Calculated properties

PET-OMat-S (machine-learned potential) predicts that AlB5P6 (Cm) has a cell volume per atom of 13 Å3/atom.
PBEsol gives Cs3Sr (Pm-3m) an incompressibility of 3 GPa.
PBEsol predicts that Ni₂CoSi₆ (Immm, #71) (-1.5% biaxial strain in the (001) plane) has a longest Si–X distance (X = first-shell neighbor) of 2.325 Å and an out-of-plane strain ε_⊥ for the (001) orientation of 1.096 %.
In the lab, ReO3 (Pm-3m) shows a bulk modulus of 200 GPa (isothermal, linear PV fit). r2SCAN gives cubic rhenium trioxide an incompressibility of 259 GPa.
r2SCAN gives ScGa4Al3N8 (Pm) (-3% uniaxial strain along [100], other dimensions held) a calculated energy gap of 3.2 eV.
B3LYP predicts that HgCdBr₂I₂ (P4̄m2, #115) (+0.5% uniaxial strain along [110]) has a calculated energy gap of 2.5 eV.
PBEsol predicts that Ti₃NbO₈ (Immm, #71) (-1% biaxial strain in the (001) plane) has a cell volume per atom of 11 Å3/atom.
PBE predicts that Ga₂Al₂Cu₇ (P6̄m2, #187) has an average DOS within approximately ±0.4 eV of the Fermi level of 0.224 states/eV per atom.
PBEsol gives lithium hexafluoroantimonate (R3̄, #148) (remark: without LO-TO splitting) a highest Γ-point phonon frequency of 636 cm^-1.
In the lab, ZrS2 (P-3m1) shows a formation enthalpy of -573 kJ/mol (powder, assessed value from the OECD NEA thermochemical review). r2SCAN gives zirconium disulfide (P4₂/nmc, #137) a formation energy of -1.6 eV per atom.
PBE gives K2BrI (P4/mmm) (+6.75% shear strain between [100] and [001]) a calculated energy gap of 3.1 eV.
PBEsol predicts that ordered Co₂Si₀.₇₅Ge₀.₂₅ (Pm, #6) (-1% uniaxial strain along [010]) has a calculated energy gap of 0.0 eV.
PBEsol predicts that Bi₄PO₄I (C2/m, #12) (+1% biaxial strain in the (010) plane) has an E_strained − E_unstrained of 1.113 meV/atom and a direction-averaged in-plane stress σ_ip (positive for tension) of 1.004 GPa.
PBE+U predicts that In₁₆NiPt₆Eu₂ (Cmmm, #65) has a maximum local spin moment of 6.730 μB.
GFN1-xTB (tight binding) gives SnSi5C6 (P31m) a lowest zone-centre optic mode frequency (negative when imaginary) of 159.6 cm^-1.
PBE+D3(BJ) gives Zn₂NCl (R3m, #160) (-1% biaxial strain in the (0001) plane) an out-of-plane strain ε_⊥ for the (0001) orientation of 0.538 %.
PBEsol gives MgLi₆F₈ (Fm3̄m, #225) (-2% biaxial strain in the (110) plane) (remark: doubtful) a directional harmonic mean hole mass ⟨1/m_h*⟩⁻¹ of 2.502 m_e.
PBEsol predicts that nickel antimonate (P3̄1m, #162) (on the lattice of NiAs2O6) has a ⟨d_NN⟩ of 1.944 Å and a Sb-site bond length averaged over the 6 nearest neighbours of 1.943 Å.
SevenNet-0+D3(BJ) (machine-learned potential) gives AlGaAsSb (Pmm2, #25) (-1% biaxial strain in the (001) plane) an E_strained − E_unstrained of 1.051 meV/atom and a direction-averaged in-plane stress σ_ip (positive for tension) of -0.666 GPa.
SevenNet-l3i5 (machine-learned potential) gives Al₃Cu₃Rh₂ (P6̄m2, #187) (remark: without LO-TO splitting) a highest Γ-point phonon frequency of 367 cm^-1.
SevenNet-l3i5 (machine-learned potential) predicts that Ti₂LaKO₆ (Amm2, #38) (remark: without LO-TO splitting) has a highest Γ-point phonon frequency of 716 cm^-1.
As measured, ZnSe (F-43m) has a volume of 22.55 Å³/atom (diffraction). PBEsol+D3 predicts that zinc selenide has a cell volume per atom of 22 Å3/atom.
LDA predicts that KSbS₂ (R3̄m, #166) has a lowest zone-centre optic mode frequency (negative when imaginary) of 83.59 cm^-1.
WC gives ZnAgCa (C2/m, #12) (+1.5% biaxial strain in the (001) plane) a cell volume per atom of 21 Å3/atom.